Calculated properties

formula	symmetry	case	functional	remark	result	expt.
AgCuGa2SSeTe2	No. 1	-	BEEF-vdW	doubtful: the gap is so narrow that the bands may be inverted	conduction-band effective mass 0.04 m₀	-
CaCd2ZnTe4	R3m	-	r²SCAN	-	hole effective mass (harmonic mean over directions) 0.435 m₀	-
SrHfO3	R-3c	-	HLE16	-	relative permittivity ε_r (electronic contribution, averaged over directions) 4.012; static refractive index n(0) averaged over directions 2.003; refractive index difference n_e − n_o -0.031	-
ZnPb2S3	Immm	-	PBEsol	-	softest optical mode frequency at q = 0 (negative if unstable) -126.8 cm-1	-
vacancy-ordered double perovskite Br6Rb2Sn	-	+2.25% biaxial strain in the (001) plane	PBE0@PBE	-	computed minimum direct band gap 3.052 eV	-
hafnium aluminum phosphide (Hf4AlP)	No. 97	-	r²SCAN	-	a-axis length 6.588 Å; c-axis lattice parameter 5.187 Å; density 11.39 g cm⁻³; ⟨d_NN⟩ 2.737 Å	-
Ag4Ge2S2Te3Se	P1	-	r²SCAN	-	average volume per atom 27.0 A^3/atom	-
AgMgO4Sb	No. 82	-	PBEsol	without LO-TO splitting	highest Γ-point phonon frequency 732 cm-1	-
antiperovskite OSnSr3	No. 221	-	r²SCAN	-	a-axis length 5.146 Å; density 4.844 g cm⁻³; ⟨d_NN⟩ 2.786 Å; average nearest-neighbor distance around Sr (CN = 2) 2.573 Å	a = 5.137 Å (300 K, synchrotron powder XRD), density = 4.78 g/cm³ (perovskite type)
BaNiSO	Cmcm	-	CHGNet 0.3.0 (machine-learned potential)	-	average volume per atom 19.4 A^3/atom	-
LuOPZn	No. 166	-1.6% uniaxial strain along [1-100]	MACE-MPA-0 (machine-learned potential)	-	strain energy per atom 1.956 meV per atom; σ (uniaxial, tension positive) -2.451 GPa	-
AsInO4	No. 82	on the lattice of InPO4	PBEsol	-	computed VBM–CBM gap 2.75 eV	-
Al-Sc-Ru compound AlSc3Ru2	No. 123	on the lattice of MgSc3Ru2	PBEsol	-	ρ_0λ along c 12.67 10⁻¹⁶ Ω m²	-
SSc4Se5	No. 43	-	HSE06	-	computed VBM–CBM gap 1.33 eV	-
palladium arsenide (PdAs2)	No. 58	-	vdW-DF2	-	electronic density of states near the Fermi level (within about 0.2 eV) 0.445 states/eV per atom	-
Y2B3C	Imm2	-	r2SCAN-L	-	average volume per atom 11.3 A^3/atom	-
magnesium hafnium oxide (MgHfO3)	No. 148	-	PBEsol	doubtful	hole effective mass (harmonic mean over directions) 2.099 m₀	-
HfS2	R-3m	-	vdW-DF-cx	without LO-TO splitting	highest Γ-point phonon frequency 329 cm-1	HfS2 (1T, P-3m1): highest zone-centre phonon = 340.2 cm⁻¹ (300 K, Raman scattering)
Ag2GeHgSSe3	No. 8	+1% biaxial strain in the (001) plane	LDA	without LO-TO splitting	highest Γ-point phonon frequency 340 cm-1	-
Sc2HfCu	P4/mmm	-	r²SCAN	-	computed VBM–CBM gap 0.00 eV	-
Al2AsGa2N3	No. 35	-	PBEsol	-	average volume per atom 13.4 A^3/atom	-
mercury lead sulfide (HgPbS2)	No. 115	at 1.5 GPa	HSE06	-	average volume per atom 29.7 A^3/atom	-
strontium calcium germanide (SrCa3Ge4)	No. 8	-1% uniaxial strain along [100]	HSE12s	-	average volume per atom 25.9 A^3/atom	-
vanadium tantalum silicide (VTaSi)	No. 129	-	TM	-	average volume per atom 15.3 A^3/atom	-
Al4Se3Po2	C2/m	-	LDA	-	heat of formation -0.44 eV atom⁻¹	-
PbSeTe3Zn3	No. 25	-	r²SCAN	without LO-TO splitting	highest Γ-point phonon frequency 181 cm-1	-
AsO3Sc	No. 160	-	r²SCAN	-	conduction-band effective mass 1.16 m₀	-
AlNO4	No. 4	-	PBEsol	-	conduction-band effective mass 0.56 m₀	-
C4Si3Zr	No. 115	-	SevenNet-0 (machine-learned potential)	-	average volume per atom 11.8 A^3/atom	-
As3I4PTe4	No. 156	-	r2SCAN+D3(BJ)	-	a-axis length 8.034 Å; c-axis lattice parameter 6.739 Å; density 5.615 g cm⁻³; ⟨d_NN⟩ 2.803 Å; minimum first-shell distance around P 2.642 Å; longest P–X distance (X = first-shell neighbor) 2.642 Å	-
Mg4OP2	No. 139	-	PBEsol	-	c33 163.0 GPa; c44 53.74 GPa; ν_VRH 0.233; longitudinal sound speed in the polycrystalline material 7.809 km/s; transverse acoustic velocity v_T in polycrystalline form 4.606 km/s; Debye temperature from elastic wave velocities 610.3 K	-
trigonal BaSi2	P-3m1	at 0.5 GPa	PBEsol	-	bulk modulus B 60 GPa	BaSi2 (Pnma): bulk modulus = 27.94 GPa (powder, high-pressure X-ray diffraction)